DFT results

Calculations on NbWMo4 (space group Cmmm, No. 65) with DFT (LDA) yield a density of states within about 0.2 eV of the Fermi energy of 0.513 states/eV per atom.
Calculations on MgZn2SSe2 (space group I-4m2, No. 119) with MS2 (remark: doubtful: it includes the strain energy of another functional's geometry) yield a ΔHf of -0.9 eV/atom.
Calculations on Mg2SnSiP4 (space group I-4, No. 82) with AK13 yield a hole effective mass (harmonic mean over directions) of 0.595 m0.
With DFT-r2SCAN, we obtain for Mn4Zn3GaSi4 (space group Amm2, No. 38) (using the Mn4Zn3GaGe4 cell parameters) a lowest Γ-point phonon frequency excluding acoustic modes (imaginary reported as negative) of 96.70 cm-1.
Calculations on TaMo2 (space group Cmcm, No. 63) (using the WMo2 cell parameters) with DFT-r2SCAN yield an average nearest-neighbor distance of 2.710 Å and a ⟨d⟩ from the Ta site to its 8 NNs of 2.751 Å.
With PET-OMat-S (machine-learned potential), we obtain for BaSrRhNiO6 (space group F-43m) a compression modulus of 122 GPa.
With PBEsol+D3(BJ)+U, we obtain for Cd2HgZnS4 (space group Pmm2, No. 25) (remark: doubtful) a hole effective mass (harmonic mean over directions) of 0.277 m0.
With MACE-MPA-0 (machine-learned potential), we obtain for WRh3 (space group I4/mmm) (at 5 GPa) (remark: without LO-TO splitting) a top zone-centre optical mode of 202 cm-1.
With DFT-HSE06, we obtain for Mg4AlSn (space group P4/mmm, No. 123) a volume of 25 A^3/atom.
Calculations on YZnGa5 (space group P4/mmm, No. 123) with DFT-HSE06 yield a compression modulus of 65 GPa.
Experimentally, Na2S (Fm-3m) has a C11 of 81.4 GPa (antifluorite), a C12 of 33.4 GPa (antifluorite) and a C44 of 21.3 GPa (antifluorite). With DFT-PBEsol, we obtain for antifluorite Na2S a G_Hill of 19.01 GPa, a Hill Young's modulus EH of 47.63 GPa, a stiffness matrix element C11 of 59.88 GPa, a stiffness matrix element C12 of 18.28 GPa, a stiffness matrix element C44 of 17.90 GPa and a Poisson's ratio from the Hill-averaged bulk and shear moduli of 0.253.
Calculations on Y4In3GaSe2 (space group Pm, No. 6) (+2.4% strain applied along the [010] axis) with DFT-PBEsol yield a volume of 24 A^3/atom.
Calculations on antifluorite Li2O (+4.5% strain applied along the [001] axis) with DFT-PBEsol yield a ΔE vs. the undeformed cell of 10.07 meV per atom and a σ (uniaxial, tension positive) of 8.866 GPa.
Calculations on BaZnCu (space group P-6m2, No. 187) with DFT-PBEsol yield a density of states within about 0.2 eV of the Fermi energy of 0.630 states/eV per atom, an avg. Fermi velocity vF of 5.539 10⁵ m/s, a ħω_p (directional average) of 4.938 eV, a ħω_p,ab of 5.313 eV, a c-axis Drude plasma frequency of 4.085 eV and a ρ0λ averaged over transport directions of 13.31 10⁻¹⁶ Ω m².
With WC, we obtain for Au3VSe4 (space group P-43m, No. 215) a stiffness matrix element C44 of 12.14 GPa, a Poisson's ratio from the Hill-averaged bulk and shear moduli of 0.313, a longitudinal wave speed cL in a polycrystal of 2.691 km s⁻¹, a vt (polycrystal) of 1.405 km s⁻¹ and a θD from the mean sound velocity of 156.4 K.
Calculations on HfSe (space group P-6m2, No. 187) with DFT-HSE06 yield a density of states within about 0.2 eV of the Fermi energy of 0.065 states/eV per atom.
Experimentally, RuSn2 (I4/mcm) has a volume of 19.37 Å³/atom (diffraction). With r2SCAN+D3(BJ), we obtain for RuSn2 (space group I4/mcm) a volume of 19 A^3/atom.
With DFT-r2SCAN, we obtain for NbVW (space group Imma, No. 74) a density of states within about 0.2 eV of the Fermi energy of 0.450 states/eV per atom, a ħω_p (directional average) of 4.334 eV and a ρ0λ averaged over transport directions of 14.60 10⁻¹⁶ Ω m².
With DFT-r2SCAN, we obtain for Li2BaHfO4 (space group I-42m) a conduction-band effective mass of 0.57 m0.
Calculations on HgTlF6 (space group P-1, No. 2) with r2SCAN+D3(BJ)+SOC (remark: doubtful: it includes the strain energy of another functional's geometry) yield a ΔHf of -1.6 eV/atom.
Calculations on RbLiS (space group P-6m2) with DFT-PBEsol yield a crystal density of 2.810 g/cm³, an average nearest-neighbor distance of 2.753 Å, a lattice parameter along the a axis of 4.191 Å, a unit cell dimension c of 4.835 Å and a ⟨d⟩ from the S site to its 3 NNs of 2.420 Å.
With DFT-r2SCAN, we obtain for Cu2GeS3 (space group Imm2, No. 44) (-2.25% strain along the [010] axis, no transverse cell relaxation) a lowest Γ-point phonon frequency excluding acoustic modes (imaginary reported as negative) of 67.10 cm-1.
Calculations on Zr3N4 (space group Fd-3m, No. 227) with DFT-r2SCAN (remark: doubtful) yield a κl,avg (300 K) of 9.508 W/(m·K) and an isotopically pure lattice thermal conductivity κ_pure at 300 K, averaged over x, y and z of 9.605 W/(m·K).
With DFT-PBEsol, we obtain for CaIr2Ge2 (space group I4/mmm) a ΔHf of -0.7 eV/atom.